1. CoAlSi (P21/m): HSE03 bulk elastic modulus 157 GPa
2. Ga7P2As2Sb3 (I-4m2), on the lattice of In7P2As2Sb3: LC-ωPBE+SOC calculated minimum vertical band gap 3.063 eV
3. MgHgO2 (C2/c): HSE (remark: doubtful: it includes the strain energy of another functional's geometry) formation energy from the elements -1.5 eV/atom
4. Li2CdSiSe2STe (Cm), under biaxial strain of +1.6% in the (001) plane: DD-r²SCANH calculated bandgap 2.9 eV
5. In2Ga4AlN7 (Imm2): GGA-PBEsol hole effective mass m_h* harmonically averaged over directions 0.381 m₀, G_VRH 85.17 GPa, E_VRH 219.4 GPa, Poisson's ratio ν_H in the Hill approximation 0.288, empirically estimated Vickers hardness 12.86 GPa
6. ε-ditungsten carbide: TM cell volume per atom 12 Å³/atom
7. TeAsCl (P63mc): PET-MAD-S 1.6+D3(BJ) (machine-learned potential) cell volume per atom 27 Å³/atom
8. W3PN2 (R32): LDA formation energy from the elements -0.2 eV/atom
9. MgCd2ZnSe4 (P-42m): GGA-PBEsol lowest zone-centre optic mode frequency (negative when imaginary) 41.29 cm-1
10. Sn2HfSiO8 (Cmmm): r²SCAN+rVV10 formation energy from the elements -2.6 eV/atom
11. MoSTe (R3m), +2% biaxial strain in the (0001) plane: HSE06+D3(BJ) calculated bandgap 0.7 eV
12. thortveitite-type indium germanate: GGA-PBEsol cell volume per atom 13 Å³/atom; vs expt.: volume = 12.54 Å³/atom (diffraction)